DFT results

Compound & Symmetry & System & lab value & Functional & Remark & Result \\
\hline
cubic CsVCl6 & F-43m & - & - & r²SCAN & doubtful & hole mass (harmonic mean over directions) 2.357 m_e \\
tetragonal MoCu8 & I4/mmm & - & - & PBEsol & - & volume 11.9 Å³/atom \\
monoclinic Ba2Pt2Au2BiAsSb2 & Pm & - & - & MACE-MPA-0 (machine-learned potential) & - & volume 25.8 Å³/atom \\
orthorhombic Fe8Au & Immm & spins alternating (001) planes & - & HSE06 & doubtful: the cells may differ in a second way, such as a distortion that only some of them made, so their differences needn't come from the stated change & density of states within about 0.4 eV of the Fermi level 0.561 states/eV per atom; largest spin moment on one atom 3.011 μB \\
Sr2Au4AgSn3 & P-4m2 & +1% biaxial strain in the (001) plane & - & r²SCAN & - & strain normal to the (001) plane -1.158 % \\
triclinic CdIn2SnAs3P & P1 & - & - & PET-OMAD-S (machine-learned potential) & - & bulk modulus 54 GPa \\
rhombohedral LiNiC2O6 & R-3 & - & - & HSE06 & - & formation energy -1.44 eV/atom \\
YNiCu & Pmma & - & - & PBEsol & - & formation energy -0.30 eV/atom \\
trigonal YGaN2 & P-3m1 & - & - & MS2 & - & onset of strong absorption (10 per μm) 1.849 eV; reflectance at 589 nm 30.74 %; refractive index at 589 nm 3.361; extinction coefficient at 589 nm 0.626; refractive index at 193 nm 2.332; extinction coefficient at 193 nm 1.603 \\
KIn2GaI4 & P2/m & - & - & HSE06 & - & theoretical band gap 1.95 eV \\
tetragonal ordered Sr0.2Ca0.8Ag & P4/mmm & +1% biaxial strain in the (001) plane & - & r²SCAN & - & volume 26.3 Å³/atom \\
Co3NiSe4S4 & C2/m & - & - & LDA & - & density of states within about 0.4 eV of the Fermi level 0.631 states/eV per atom \\
hexagonal KBaGeO3F & P-6m2 & - & - & SevenNet-0 (machine-learned potential) & - & formation energy -2.22 eV/atom \\
orthorhombic Zr3Ir2PdGaAl2 & Amm2 & - & - & LDA & doubtful: it includes the strain energy of another functional's geometry & formation energy -0.90 eV/atom \\
monoclinic RuBi2 & C2/m & - & - & PBEsol & - & mean distance from the Ru site to its 8 nearest neighbours 2.765 Å \\
orthorhombic NbPd2 & Immm & - & - & HSE06 & - & theoretical band gap 0.00 eV \\
rhombohedral Al7As3Sb4 & R3m & - & - & SevenNet-l3i5 (machine-learned potential) & without LO-TO splitting & highest zone-center phonon 349 cm-1 \\
monoclinic Sr2SnBr8 & C2/m & - & - & revTPSS & - & formation energy -1.53 eV/atom \\
AlN & - & +3.38% shear strain between [11-20] and [1-100] & - & GLLB-SC & - & electron effective mass 0.32 m_e \\
orthorhombic CTe2 & Pbcn & at 0.5 GPa & - & HSE06+D3(BJ) & - & theoretical smallest direct gap 0.907 eV; hole mass (harmonic mean over directions) 0.231 m_e \\
tetragonal Hf4Ru5In & P4/mmm & - & - & PBEsol & - & lowest optical phonon at the zone centre (negative if imaginary) 51.37 cm⁻¹ \\
orthorhombic NiPSiO & Pmc21 & on the lattice of MnPSiO & - & PBEsol & - & density of states within about 0.2 eV of the Fermi level 0.532 states/eV per atom \\
Ba3Pd2P4 & C2/m & - & - & PBEsol & without LO-TO splitting & highest zone-center phonon 362 cm-1 \\
kotulskite (PdTe) & P63/mmc & - & Debye temperature = 213 K (NiAs-type hexagonal, single crystal, calorimetric, low-temperature specific heat) & PBEsol & - & elastic Debye temperature 196.1 K \\